r²SCAN run on (0 1 0)-oriented ordered Mg0.25Zn0.75O surface in Cm, monoclinic finished: adsorption energy of the undissociated CH4 molecule with the r²SCAN meta-GGA = -0.31 eV
r²SCAN+rVV10 run on ZnHg2Se3 in Cc, monoclinic, anion: Se finished: reaction energy for hydrolysis to H2Se = 0.48 eV per H₂O
r²SCAN+rVV10 run on MoSi2-type PdZr2 finished: cell volume per atom = 19.8 Å³ per atom; vs measured: volume = 19.87 Å³/atom (diffraction)
r²SCAN run on (2 0 -1)-oriented SnSc4O surface in C2/c, monoclinic finished: work function Φ = 3.81 eV
r²SCAN run on AgPt15Si8 in I-4m2, tetragonal finished: cell volume per atom = 15.6 Å³ per atom
r²SCAN run on B20 CoSi finished: total magnetic moment per atom = 0.00 μ_B/atom
r²SCAN run on V3LaSr3O10 in P4/mmm, tetragonal, neutral vacant vanadium site (Va_V), V-rich finished: defect formation energy = 3.54 eV
r²SCAN run on Ba2YPaO6 in Fm-3m, (210) surface finished: surface energy σ = 1.07 J m⁻²
r²SCAN+rVV10 run on (11-22)-oriented Ag2Th surface in P6/mmm, hexagonal finished: surface energy σ = 1.45 J m⁻²
r²SCAN+U run on CuSrF4 in I4/mcm, tetragonal finished: maximum magnetic moment on an individual atom = 0.79 Bohr magnetons, magnetization = 0.00 T, FM stabilisation energy against the most favourable competing order = -1 meV per magnetic atom
HSE06 run on CdAl4O7 in C2/c finished: calculated min. direct gap = 4.92 eV, calculated SOC-corrected band gap = 4.92 eV, mass density = 3.78 g/cm³, energy relative to competing phases = -3 meV per atom
HSE06 run on Fe-langasite TaFe3Ba3Si2O14 finished: cell volume per atom = 14.5 Å³ per atom